1. TiZr2N (Immm, orthorhombic): DFT-r2SCAN compression modulus 148 GPa
2. Sn2Zn2Sb3As (C2, monoclinic): DFT-r2SCAN compression modulus 51 GPa
3. AlCdSbTe (Pmn2_1, orthorhombic): r2SCAN+rVV10 compression modulus 48 GPa
4. NaSi2N3 (Cmc2_1, orthorhombic): DFT-r2SCAN compression modulus 200 GPa
5. GaHf4Ge (I422, tetragonal): DFT-r2SCAN compression modulus 134 GPa
6. Sb3O4Cl (P2/c, monoclinic): r2SCAN+rVV10 compression modulus 43 GPa
7. InAu8Ag2 (C2/m, monoclinic): DFT-r2SCAN compression modulus 123 GPa
8. Y4BTe3 (Cmmm, orthorhombic): DFT-r2SCAN compression modulus 66 GPa
9. Cs2RbAg3P2 (R-3m): r2SCAN+rVV10 compression modulus 26 GPa
10. Cs3AlO3 (P21/c): r2SCAN+rVV10 compression modulus 33 GPa
11. CoBa2O4 (P2_1/c, monoclinic): r2SCAN+U compression modulus 65 GPa
12. Ti2HfN4 (Pnma, orthorhombic): DFT-r2SCAN compression modulus 211 GPa
13. palladium sulfate (PdSO4) (C2/c, monoclinic): r2SCAN+rVV10 compression modulus 34 GPa
14. AsS2 (P2_1, monoclinic): r2SCAN+rVV10 compression modulus 18 GPa
15. RhMnAs (P-62m, hexagonal): DFT-r2SCAN compression modulus 147 GPa [experiment: bulk modulus = 117.2 GPa (high-pressure X-ray diffraction)]
16. Al2Ag2Te3S (C2, monoclinic): r2SCAN+rVV10 compression modulus 52 GPa